Computed values

formula & symmetry & system & theory & remark & calculated VBM–CBM gap [eV] & lab value \\
\hline
Ca3SeC3 & P-6m2 & - & HISS & - & 2.25 & - \\
CsSn2F5 & I4/mmm & in the unit cell of CsPb2F5 & DFT-r2SCAN & - & 3.38 & - \\
MgCuZnCdSe4 & I-4 & pressurized to 4 GPa & DFT (LDA) & - & 0.00 & - \\
ZrAuGa & F-43m & +1.5% uniaxial strain along [001] & rMGGAC & - & 0.51 & - \\
Pb5Se4Te & I4/mmm & - & DFT-r2SCAN & - & 0.56 & - \\
InGaSbP & P4/nmm & - & GAM & - & 0.00 & - \\
delafossite YCuO2 & R-3m & +1% uniaxial deformation along [11-20] & DFT-PBEsol & - & 2.54 & unstrained YCuO2 (phase not stated): optical gap 3.5 eV \\
PtCu & Pmma & - & HSE12 & - & 0.00 & - \\
AlBN2 & Pmc21 & - & DFT-HSE06 & - & 5.51 & - \\
4H-stannic sulfide & P63mc & +2% (0001) biaxial strain & DD-r2SCANH & - & 2.12 & unstrained SnS2 (4-layer polytype, P63mc): band gap 2.22 eV (optical absorption) \\
IrNi2InB & P4/mmm & - & HSEsol & - & 0.00 & - \\
Hg2SiSe4 & I-4 & - & r2SCANh & - & 1.62 & - \\
D022 VAl3 & I4/mmm & +1% biaxial strain in the (110) plane & DFT-PBEsol & - & 0.00 & - \\
Be2SnSiP4 & I-4 & - & DFT (LDA) & - & 0.85 & - \\
dreyerite (bismuth vanadium tetraoxide) & - & +1.6% [100] uniaxial strain, lateral dimensions fixed & DFT-PBEsol & - & 2.62 & - \\
KNaSe6At2 & R3 & - & DFT (LDA) & - & 1.07 & - \\
BeZn5SSe5 & Pm & pressurized to 0.5 GPa & DFT-HSE06 & - & 2.79 & - \\
Sn3GeO8 & C2/m & - & DFT-HSE06 & - & 2.86 & - \\
Ba2GaO3Br & P4/nmm & in the unit cell of Ba2InO3Br & DFT-HSE06 & - & 2.87 & - \\
Na2LaScSeS3 & Pm & on the lattice of Na2YScSeS3 & PBEsol+SOC & - & 1.52 & - \\
CaLaAlGaSi2 & C2/m & - & DFT-HSE06 & - & 0.00 & - \\
AuIn & P-1 & - & DFT-PBEsol & - & 0.00 & AuIn (phase not stated): band gap 0 eV (a metal, no gap) \\
PbSnS2 & Pmc21 & - & DFT-HSE06 & - & 1.31 & PbSnS2 (Pnma): optical gap 1.05 eV \\
Cd2HgZnTe4 & P3m1 & +4.5% [0001]/[11-20] shear strain & PBEsol+U & doubtful: the gap is so narrow that the bands may be crossed or inverted & 0.12 & - \\
NaLi2BiCl6 & R3 & - & DFT-HSE06 & - & 4.93 & - \\
K2NaIrH6 & Fm-3m & -1.6% (110) biaxial strain & DFT-HSE06 & - & 3.95 & - \\
Ti6In2O & Fm-3m & - & DFT (LDA) & doubtful: the gap is so narrow that the bands may be crossed or inverted & 0.07 & - \\
Cu6SnWSe4S4 & Imm2 & - & r2SCAN50 & - & 4.27 & - \\
CaSbO2Cl & P21/m & +2% (001) biaxial strain & DD-r2SCANH+SOC & - & 5.52 & - \\
ScVO4 & P2/c & - & HSE12s & - & 3.75 & ScVO4 (I41/amd): optical gap 3.49 eV (77 K, lowest band of the luminescence excitation spectrum) \\
SnSiO3 & R-3 & - & evGW0@r2SCAN & - & 3.57 & - \\
Ca2SbF & Pmmn & - & DFT-HSE06 & - & 1.59 & - \\